Computed values

DFT-PBEsol gives polar orthorhombic zirconium oxide (uniaxial strain ε = +2.4% along [100]) a theoretical smallest direct gap of 3.947 eV. In the lab, unstrained ZrO2 (monoclinic, P21/c) shows a smallest direct gap of 5.3 eV (electron energy loss spectroscopy). HSE06@PBE predicts that BaNbAsO6 (space group P312) has a theoretical smallest direct gap of 3.783 eV. PBE0@PBE gives BeZn3Te4 (space group P3m1) a theoretical smallest direct gap of 3.227 eV. PBEsol0 predicts that La3Ti2N3O4 (space group I-4m2) (at a pressure of 8 GPa) has a theoretical smallest direct gap of 2.846 eV. DFT-HSE06 gives a 2D form of bismuth trichloride (BiCl3) (uniaxially strained in-plane by +0.8%, normal to a shortest lattice vector) a theoretical smallest direct gap of 4.292 eV. GW (G0W0 from PBE) gives GaAl2PAs2 (space group P3m1) (+0.75% biaxial strain in the (0001) plane) a theoretical smallest direct gap of 1.684 eV. mBJ gives YBiV2O8 (space group I-4m2) (under biaxial strain of +1.5% in the (110) plane) a theoretical smallest direct gap of 3.507 eV. As measured, unstrained Bi0.5Y0.5VO4 (alloy, I41/amd) has a band gap of 2.7 eV (diffuse reflectance onset). HSE06@PBE gives a 2D form of Sb8Se6Te5S (strained +2% along both in-plane axes) a theoretical smallest direct gap of 1.037 eV. PBE0 predicts that Sr2InTaO6 (space group Fm-3m) has a theoretical smallest direct gap of 6.694 eV. When Sr2InTaO6 (P21/c) is measured, the band gap is 3.84 eV (powder, diffuse reflectance). DFT-HSE06 gives NaScSe2O6 (space group Pnma) a theoretical smallest direct gap of 5.408 eV. Measurements on it find an optical gap of 5.5 eV (298 K, UV-vis diffuse reflectance). r²SCANh gives In4AsN3 (space group P-43m) (+2.25% axial strain along [111] at fixed cross-section) (remark: doubtful: the k-mesh, or the interpolation on it, may be too coarse) a theoretical smallest direct gap of 0.252 eV. TASK predicts that alpha-Ga2O3 (space group R-3c) has a theoretical smallest direct gap of 4.602 eV. Experimentally, Ga2O3 (R-3c) has a smallest direct gap of 5.3 eV (α (corundum)). HSE06@PBE predicts that B20 RuGe (space group P2_13) (remark: doubtful: the step to a band edge, which was taken from another method's bands, may not hold here) has a theoretical smallest direct gap of 0.307 eV. When it is measured, the band gap is 0.15 eV (B20 cubic, ceramic, electrical resistivity). GW (G0W0 from PBE) gives SnSi4C5 (space group P3m1) (+1.6% biaxial strain in the (0001) plane, other dimensions held) a theoretical smallest direct gap of 3.096 eV. DFT-PBEsol gives LiHP2O6 (space group R32) a theoretical smallest direct gap of 3.396 eV. HSE06@PBE predicts that hexagonal lithium potassium sulphate has a theoretical smallest direct gap of 7.176 eV. HSE06+D3(BJ) gives ordered Mg0.75Hg0.25Se (space group Pm) a theoretical smallest direct gap of 2.181 eV. DFT-HSE06 predicts that SnGeTiSiO8 (space group Imm2) (on the lattice of SnGeHfSiO8) has a theoretical smallest direct gap of 3.527 eV. SCAN gives Sc2LuAlO6 (space group P-6m2) a theoretical smallest direct gap of 4.047 eV. DFT-PBE predicts that ordered In0.75Ga0.25N (space group Pc) (remark: doubtful: the gap is so narrow that the bands may be crossed or inverted) has a theoretical smallest direct gap of 0.075 eV. mBJ gives Lu2ScAlO6 (space group I4/m) (at a pressure of 16 GPa) a theoretical smallest direct gap of 5.547 eV. DFT (LDA) predicts that BaCaTi2O6 (space group P4/mmm) (+2.4% biaxial strain in the (110) plane, other dimensions held) has a theoretical smallest direct gap of 1.931 eV. HSE06@PBE gives LuH3O3 (space group P63) a theoretical smallest direct gap of 5.787 eV. HSE06@PBE gives InAlN2 (space group Pmc21) a theoretical smallest direct gap of 2.490 eV. When Al0.5In0.5N (alloy, wurtzite, P63mc) is measured, the optical gap is 2.56 eV (film, sputtered on sapphire, degenerate n-type 10^20-10^21 cm-3, Burstein-Moss shifted).